Calculated properties

AgVF7 (P21) by r2SCAN+U → largest atomic moment 0.48 μB, magnetisation 0.00 T, lead of parallel spins over the best other order -54.3 meV per magnetic atom
CsCl-type YTl (Pm-3m) by r²SCAN → bulk modulus 61 GPa
Mn3SrBaAs4 (Amm2, No. 38) by r²SCAN → energy of formation -0.97 eV per atom
NiCoH2 (P4/mmm, No. 123) by r²SCAN → shear modulus 78 GPa, Young's modulus 205 GPa
RhNiCo6 (P-6m2, No. 187) by PBE → density 9.39 g/cm³, energy above competing phases 18 meV/atom, cohesive energy 5.07 eV/atom, states at Fermi level 0.75 per eV per atom
NSOF5 (P-1, No. 2) by r2SCAN+D4 → density 2.29 g/cm³
TaTl3Se6 (C2, No. 5) by r²SCAN → density 6.43 g/cm³, energy above competing phases 43 meV/atom, cohesive energy 3.47 eV/atom
IrTe2 (Pa-3) by r2SCAN+rVV10 → density 10.94 g/cm³, energy above competing phases 79 meV/atom, cohesive energy 4.46 eV/atom, states at Fermi level 0.76 per eV per atom [experiment: IrTe2 (P-3m1): density = 10.3 g/cm³ (X-ray density)]
RuSr2H6 (Fm-3m, No. 225) by r²SCAN → net moment 0.00 μB per atom
FeOCl-type HfNBr by PBE → volume 24.3 Å³ per atom [experiment: volume = 21.12 Å³/atom (diffraction)]
CrMnKSe2 (P3m1, No. 156) by r²SCAN → density 4.12 g/cm³, energy above competing phases 87 meV/atom, cohesive energy 3.46 eV/atom
BaK2Ge4 (R3m, No. 160) by r²SCAN → energy of formation -0.37 eV per atom
Eu2O2HCl (C2/m, No. 12) by PBE → calculated band gap 0.00 eV
Sc2CrGa3 (P63/mmc) by r²SCAN → largest atomic moment 2.98 μB, magnetisation 0.35 T, size of the spin polarisation at Fermi level 50 %, lead of parallel spins over the best other order 113 meV per magnetic atom
Ti5MoCu2 (I4/mmm) by PBE → density 6.18 g/cm³, cohesive energy 5.04 eV/atom, states at Fermi level 1.32 per eV per atom
PbCl2-type SrF2 by r²SCAN → volume 14.7 Å³ per atom [experiment: SrF2 (Fm-3m): volume = 15.54 Å³/atom (diffraction)]